Computed values

Formula & Symmetry & Case & Theory & Theoretical Eg (direct) [eV] & observed \\
\hline
Ba2 Ge1 O6 Zr1 & Fm-3m & on the lattice of Ba2ZrSnO6 & HSE & 4.623 & - \\
Ca2InSbO6 & C2/m & +1.6% biaxial strain in the (100) plane, other dimensions held & HSE & 3.717 & unstrained Ca2InSbO6 (P21/c): band gap = 4.5 eV (powder, diffuse reflectance) \\
Al4 C4 Si1 & P6_3mc & +1.5% biaxial strain in the (0001) plane, other dimensions held & DD-PBE0 & 2.635 & unstrained Al4 C4 Si1 (hexagonal wurtzite-type Al4 C4 Si1, P63mc): smallest direct gap = 3.2 eV (phase modulated spectroscopic ellipsometry) \\
O6 Pt1 Sr1 Te1 & P312 & -4.5% biaxial strain in the (0001) plane & vdW-DF3-opt1 & 2.558 & - \\
rhombohedral dibismuth tritelluride & - & -1.5% uniaxial strain along [11-20] & LDA & 0.386 & unstrained Bi2Te3 (R-3m): smallest direct gap = 0.18 eV \\
scheelite-type strontium molybdate(VI) & I4_1/a & +1.5% biaxial strain in the (001) plane, other dimensions held & HSE & 5.255 & - \\
Mg1 O6 Sn1 Y2 & R-3 & - & LDA & 4.449 & - \\
Sr2SiO4 & I4/mmm & - & AM05 & 4.601 & - \\